rev-vdW-DF2 predicts that W3MoS5Te2Se (Pm) has a mean bond length at the Se site for 3-fold coordination of 2.547 angstrom and a mean bond length at the Te site for 3-fold coordination of 2.727 angstrom.
GGA-PBEsol predicts that A7 elemental antimony has a volume per atom of 29.9 Å3/atom. In experiments on it, the volume is 30.21 Å³/atom (299 K, diffraction).
HSE predicts that zincblende indium monoantimonide (1 1 0) (F4̄3m, cubic) (13.8 Å film) has a valence band maximum below the vacuum level of 4.89 eV. In experiments on the (110) surface of InSb (F-43m), the ionisation energy is 4.77 eV (single crystal, (110) face, photoelectric threshold).
GGA-PBE gives the (100) surface of MnP-type CrP (Pnma) (7.9 Å film) (remark: doubtful) a workfunction of 4.89 eV.
DFT-LDA predicts that a nanosheet of orthorhombic germanium(II) sulfide (Pnma, orthorhombic) (1 layer) has a calculated energy band gap of 1.53 eV. When GeS (Pnma) is measured, the band gap is 1.6 eV (nanostructure, 60 layers, absorption edge).
GGA-PBE gives the (0 1 0) facet of hafnium titanate (HfTiO₄) (P2₁/m, monoclinic) (3.6 Å film) an EA of 4.00 eV.
DFT-LDA gives the (112̄0) facet of sodium lanthanum oxide (NaLaO₂) (R3̄m, rhombohedral) (7.3 Å film) a valence band maximum below the vacuum level of 4.02 eV.
GGA-PBE predicts that Al₃Ga₂As₄Sb (112̄0) (R3m, rhombohedral) (6.2 Å film) has a calculated Eg^dir of 0.294 eV.
GGA-PBE predicts that Co₂GeS₂Se (P2₁, monoclinic) (remark: doubtful: it includes the strain energy of another functional's geometry) has a ΔEf of -0.29 eV/atom.
GGA-PBEsol predicts that the (110) surface of ScCoSn (Fmmm) (6.8 Å film) has a workfunction of 3.62 eV.
GGA-PBEsol gives HgCd₂S₂Te (P3m1, trigonal) a lowest optical-branch frequency at the BZ center (negative for an imaginary mode) of 23.17 cm⁻¹.
GGA-PBEsol predicts that antimony-site silicon (5-fold site) in a sheet of BiSbTe₃ (1 in 6) has a cell parameter a of 4.233 angstrom, a lattice constant b of 23.84 angstrom, a z_max − z_min of the atomic positions of 3.958 angstrom, an average bond length at the dopant site (5 nearest neighbors) of 2.822 angstrom and a relative variation of the area per atom of -1.279 %.
DFT-LDA gives Al₂PAs (112̄0) (R3m, rhombohedral) (11.8 Å film) (remark: doubtful: it includes the strain energy of another functional's geometry) a surface energy of 0.97 J/m².
GGA-PBEsol predicts that GeNiSi (1 1 0) (F4̄3m, cubic) (5.9 Å film) has a mean nearest-neighbour distance of 2.363 angstrom, a z_max − z_min of the slab's atomic positions of 4.231 angstrom and a separation of the closest pair of atoms of 2.302 angstrom.
GGA-PBE predicts that columbite titanium(IV) oxide has a ΔEf of -3.02 eV/atom. In the lab, TiO2 (phase not stated) shows a formation enthalpy of -3.261 eV/atom (298 K).
GGA-PBEsol gives Ga₄Al₂P₃As₃ (P1, triclinic) a volume per atom of 21.4 Å3/atom.